1. tetragonal BeZnSe<sub>2</sub> (space group I-42d, #122): SevenNet-0 (machine-learned potential) E<sub>form</sub> -0.75 eV atom⁻¹
2. PtSe<sub>2</sub>, nanosheet, uniaxial strain ε<sub>yy</sub> = +1%, y in-plane and ⊥ shortest lattice vector: PBEsol computed VBM–CBM gap 1.35 eV
3. rhombohedral CdZnSeTe (space group R3m, #160), (0001) plane strained biaxially by +1.6%: PBE min. optical phonon freq. at Γ (imag. as negative) 39.60 cm^-1
4. Ga3As2Sb (space group Cm): r2SCAN E<sub>form</sub> -0.36 eV atom⁻¹
5. alpha-B (space group R-3m, #166), +1.5% uniaxial strain parallel to [1-100]: AM05 volume 7.2 Å³/atom [measured: unstrained B (R-3m): volume 7.32 Å³/atom (diffraction)]
6. wurtzite InSb (space group P6<sub>3</sub>mc, #186): r2SCAN min. optical phonon freq. at Γ (imag. as negative) 31.54 cm^-1
7. orthorhombic Pb<sub>2</sub>TiSnO<sub>6</sub> (space group Amm2, #38): PBE (remark: without LO-TO splitting) top zone-centre optical mode 754 cm^-1
8. hexagonal Ni<sub>4</sub>InBi (space group P-6m2, #187), at a pressure of 8 GPa: AM05 mean density of states in a window of roughly ±0.2 eV centred on E<sub>F</sub> 0.647 states/eV per atom
9. FeTe, nanosheet: PBEsol net magnetization 0.94 Bohr magnetons per atom
10. tetragonal Pb<sub>3</sub>Hf<sub>2</sub>O<sub>7</sub> (space group I4/mmm, #139): r2SCAN computed minimum direct band gap 2.478 eV
11. WZ AlAs: PBE volume 23.5 Å³/atom [measured: AlAs (F-43m): volume 22.67 Å³/atom (diffraction)]
12. TaVP2 (space group C2), -1% biaxial strain in the (001) plane: PBEsol volume 14.1 Å³/atom
13. CaPbZr2O6 (space group P4/mmm): PBEsol computed minimum direct band gap 2.887 eV
14. W6PtCo (space group Pm-3): PBEsol volume 15.0 Å³/atom
15. cubic SrTiO<sub>3</sub>: optB88-vdW E<sub>form</sub> -3.64 eV atom⁻¹ [measured: formation enthalpy -1672.4 kJ/mol (298 K)]
16. monoclinic Hg<sub>4</sub>Zn<sub>4</sub>S<sub>5</sub>Se<sub>3</sub> (space group Cm, #8), +3% strain along the [100] axis, no transverse cell relaxation: WC ΔE vs. the undeformed cell 6.466 meV atom⁻¹, uniaxial normal stress (compression negative) 2.956 GPa